First-principles data

1. MgNiSc, (001) film, ~8 Å thick, indexed on the ordered crystal's axes, outermost Mg replaced by In: MS-PBEl density of states within about 0.2 eV of the Fermi level 0.588 states/eV per atom
2. MgZrAl, (10-10) film, about 14 Å thick (on the ordered crystal's own axes), with Si for the outermost Al: HSE calculated band gap 0.00 eV
3. Ba2Bi2Se5 (space group P-3m1), substitutional As impurity at the Se site (AsSe) (next to 3 Bi), 1 out of 20: GGA-PBEsol (remark: doubtful: the moment doesn't fit the electron count, so bands are partly filled on this k-mesh) net spin moment of the cell 0.778 μB, largest spin moment on one atom 0.447 μB
4. Ti2Mn4Al3 (space group P-3m1), neutral Ti vacancy, 36-atom cell: GGA-PBEsol density of states within about 0.4 eV of the Fermi level 0.761 states/eV per atom, spin polarisation near the Fermi level -30.86 %, net spin moment of the cell 15.22 μB, largest spin moment on one atom 2.261 μB
5. BiKP2S6 (space group P21): HISS calculated widest gap near the Fermi level 3.520 eV, calculated gap between filled and empty levels 3.520 eV [expt.: band gap = 2.3 eV (powder, 295 K, UV-vis diffuse reflectance)]
6. AgMg2Y (space group Cmcm), neutral Ag on the Mg site (AgMg), 32 atoms per supercell: r2SCAN+SOC density of states within about 0.4 eV of the Fermi level 0.585 states/eV per atom
7. HfInNiPt (110) (space group F-43m), 11.3 Å thick: r²SCAN density of states within about 0.2 eV of the Fermi level 0.549 states/eV per atom
8. Hf2N3Sc2 (110) (space group C2/m), 9.1 Å thick: HISS calculated band gap 0.00 eV
9. B2Fe5Si (space group I4/mcm), substitutional Al impurity at the B site (AlB), 1 out of 8: r²SCAN density of states within about 0.4 eV of the Fermi level 0.536 states/eV per atom, spin polarisation near the Fermi level -44.62 %, largest spin moment on one atom 2.623 μB
10. As2Ca2Pt (110) (space group C2/m), 7.9 Å thick: HSE density of states within about 0.2 eV of the Fermi level 0.370 states/eV per atom
11. O16Ti5V3 (space group P1): HSE12s net moment 0.12 μB per atom
12. Ca2LaO6Sb (001) (space group P21/c), 4.1 Å thick: HSE calculated band gap 2.93 eV
13. vanadium (111) (space group Fd-3m), 9.9 Å thick: r²SCAN mean distance to the nearest neighbour 2.505 Å, distance between the film's outermost nuclei 7.812 Å, shortest distance between two atoms 2.380 Å
14. MnTe4Ti (space group P-3m1): DFT-LDA density of states within about 0.4 eV of the Fermi level 0.679 states/eV per atom, spin polarisation near the Fermi level -17.91 %, largest spin moment on one atom 2.810 μB
15. Al2Cu4Sr3 (space group C2/m), substitutional Ba impurity at the Sr site (BaSr) (15-fold site), 1 out of 9: AM05 density of states within about 0.4 eV of the Fermi level 0.529 states/eV per atom
16. Na4SnSe4 (space group P-421c), (001) surface, 14.5 Å film: GGA-PBEsol surface energy 0.33 J/m²
17. ruthenium monoboride (010) (space group Immm), 7.4 Å thick: GGA-PBEsol surface energy 3.40 J/m²
18. BaAu2InBi (space group I-4m2), (100) surface, 7.0 Å film: r2SCAN+D3(BJ)-ATM+SOC calculated band gap 0.00 eV
19. AuInTe3Zr (space group P-1), substitutional Hg impurity at the In site (HgIn), 1 out of 6: GGA-PBEsol substitution energy 0.27 eV
20. CaCdI4 (space group C2/m), substitutional Br impurity at the I site (BrI) (next to 1 Ca and 2 Cd), 1 out of 24: DFT-LDA calculated widest gap near the Fermi level 2.169 eV, calculated gap between filled and empty levels 2.169 eV
21. CrIr2Zn (space group P4/mmm), neutral Zn on the Cr site (ZnCr), 32 atoms per supercell: HSE density of states within about 0.4 eV of the Fermi level 0.447 states/eV per atom
22. Al2Ga6NP7 (space group Pm), neutral Ga vacancy (VGa) (site 6 of 6), relative to the pure elements, supercell of 32 atoms: GGA-PBEsol defect formation energy 4.38 eV
23. NbRh (110) (space group P21/m), 9.5 Å thick: DFT-LDA (remark: doubtful: it includes the strain energy of another functional's geometry) surface energy 2.58 J/m²
24. Al2MoTi3 (space group Cmmm): EAM (force field) volume 17.5 Å³ per atom